Cu3ScS3 (R-3) was studied in HSE, where its calculated band gap equals 2.10 eV. As measured, Cu3ScS3 (trigonal, P-3) has a band gap of 1.86 eV (thermal gap from conductivity).
stannite CuZn2GaSe4 (I-42m) was studied in HSE, where its calculated band gap equals 1.85 eV.
Within HSE, SrZn2O3 (Immm) is found to have a calculated band gap of 2.97 eV.
Sr2CaWO6 (Pmmn) was studied in HSE, where its calculated band gap equals 4.32 eV. When Sr2CaWO6 (double perovskite, P21/c) is measured, the band gap is 3.51 eV (powder, optical gap quoted from earlier work).
Within HSE, TaNbO4 (I41) is found to have a calculated band gap of 1.22 eV.
Within r2SCAN+rVV10, HgZrS2 (C2/m) is found to have a calculated band gap of 0.00 eV.
Within G0W0 with spin-orbit coupling, MgZnS2 (Pna21) is found to have a calculated band gap of 4.62 eV.
wurtz-stannite Ag2CdGeS4 was studied in r2SCANh, where its calculated band gap equals 1.74 eV. When Ag2CdGeS4 (orthorhombic, Pna2_1, Pna21) is measured, the band gap is 2.32 eV.